Simulation summary

## Cd2Zn2TeSe3 (Fmm2)
PBE+D3 results
remark: doubtful: it includes the strain energy of another functional's geometry
formation energy: -0.57 eV atom⁻¹

## cubic SrSi2
PET-OMAD-S (machine-learned potential) results
formation energy: -0.42 eV atom⁻¹
experiment: SrSi2 (I41/amd): formation enthalpy -120.9 kJ/mol (298 K, Knudsen effusion mass spectrometry and weight loss)

## Cu2NiSn (Ama2)
MACE-MPA-0 (machine-learned potential) results
formation energy: -0.06 eV atom⁻¹
experiment: Cu2NiSn (alloy, Fm-3m): formation enthalpy -56.39 kJ/mol (298 K, tin solution drop calorimetry)

## TiNb3C2N2 (P3m1)
GGA-PBE results
formation energy: -0.71 eV atom⁻¹

## beta-InSe (P63/mmc), sheet, 1 layer
DFT-LDA results
formation energy: -0.44 eV atom⁻¹

## ordered In0.8Al0.2As (I-4)
GGA-PBE results
formation energy: -0.29 eV atom⁻¹

## CoZn (P6_3/mmc)
PET-OMat-S (machine-learned potential) results
formation energy: 0.04 eV atom⁻¹

## ordered GaTe0.25Se0.75 (P2/m)
SevenNet-0+D3(BJ) (machine-learned potential) results
formation energy: -0.51 eV atom⁻¹

## In4GaP2Sb3 (Cm)
GGA-PBEsol results
formation energy: -0.11 eV atom⁻¹

## ordered Mg0.8Cd0.2S (R3m)
GGA-PBE results
formation energy: -1.26 eV atom⁻¹

## HfTiO4 (P-421m)
SevenNet-l3i5 (machine-learned potential) results
formation energy: -3.26 eV atom⁻¹
experiment: HfTiO4 (orthorhombic alpha-PbO2 type, disordered, Pbcn): formation enthalpy -2034 kJ/mol (powder, 298 K, oxide-melt solution calorimetry with tabulated oxide enthalpies)

## Cs2FI (R-3m)
SevenNet-0 (machine-learned potential) results
formation energy: -2.10 eV atom⁻¹

## Ta3Pb (Pm-3n)
GGA-PBEsol results
formation energy: 0.24 eV atom⁻¹

## Pt2Co2Cu11Ni (I4/mmm)
PET-OMat-S (machine-learned potential) results
formation energy: 0.02 eV atom⁻¹

## PbZnSeTe (R3m)
PET-MAD-S 1.6+D3(BJ) (machine-learned potential) results
formation energy: -0.40 eV atom⁻¹

## CoCuSn2 (P-3m1)
RPBE results
remark: doubtful: it includes the strain energy of another functional's geometry
formation energy: 0.18 eV atom⁻¹